Simulation summary

At the PET-OMAD-S (machine-learned potential) level, sphalerite-type cadmium telluride (-1.5% biaxial strain in the (001) plane) shows a mean lattice thermal conductivity at 300 K of 6.571 W/(m K), a lattice thermal conductivity across the c axis at 300 K of 6.464 W/(m K), a lattice thermal conductivity along the c axis at 300 K of 6.785 W/(m K) and a mean lattice thermal conductivity at 300 K with a single isotope of each element of 6.740 W/(m K). Experimentally, unstrained CdTe (F-43m) has a thermal conductivity of 0.06 W/(cm K) (300 K) and a thermal conductivity of 7.5 W/(m K) (300 K). Experimentally, unstrained CdTe (zincblende, F-43m) has a thermal conductivity of 0.06 W/(cm K), or 6 W/(m K).